Computed values

Experiment gives Fe3Ge (Fm-3m) a saturation moment per atom of 1.323 μB (saturation magnetisation). Within r2SCAN+rVV10, Fe₃Ge (Fm3̄m) is found to have a net magnetic moment μ of 1.8 μ_B/atom.